Calculated properties

Within DFT-PBEsol, chalcopyrite CuGaTe2 (I-42d) is found to have a theoretical band-gap energy of 0.4 eV. Experimentally, CuGaTe2 (I-42d) has a band gap of 1.2 eV. KLaSi4 (Pmmm) ((100)-plane biaxial strain: +3%) was studied in DFT-PBEsol, where its theoretical band-gap energy equals 0.0 eV. Zn2STe (P3m1) was studied in DFT-PBE, where its theoretical band-gap energy equals 0.3 eV. Experiment gives ZnS0.5Te0.5 (alloy) a band gap of 2.36 eV. Within LAK, TiVMoN3 (P3m1) (at 2 GPa) is found to have a theoretical band-gap energy of 0.0 eV. Within rev-vdW-DF2, Nb5N6 (P6_3/mcm) is found to have a theoretical band-gap energy of 0.0 eV. zinc-blende GaP was studied in DFT (LDA), where its theoretical band-gap energy equals 1.4 eV. In the lab, it shows a band gap of 2.25 eV (zincblende, 300 K). C (Fmmm) (ε_[100] = +2%, uniaxial) was studied in hybrid DFT (HSE06), where its theoretical band-gap energy equals 0.0 eV. In experiments on unstrained C (phase not stated), the band gap is 5.2 eV. B1 InN was studied in DFT (LDA) (remark: doubtful: so small a gap may close between the k-points), where its theoretical band-gap energy equals 0.1 eV. Experimentally, InN (P63mc) has a band gap of 0.7 eV (300 K, direct). Within DFT-PBE, NaO (P-62m) (under biaxial strain of -2.4% in the (11-20) plane, other dimensions fixed) is found to have a theoretical band-gap energy of 1.9 eV. Within DFT-PBEsol, RuPtGa2 (P4/mmm) is found to have a theoretical band-gap energy of 0.0 eV. Within LAK, K2NiF4-type Sr2MoO4 (at 2 GPa) is found to have a theoretical band-gap energy of 0.0 eV. When Sr2MoO4 (I4/mmm) at ambient pressure is measured, the band gap is 0 eV (a metal, no gap). A freestanding sheet of BiSbSe2Te (biaxial strain ε∥ = +3%) was studied in HSE06@PBE, where its theoretical band-gap energy equals 1.2 eV.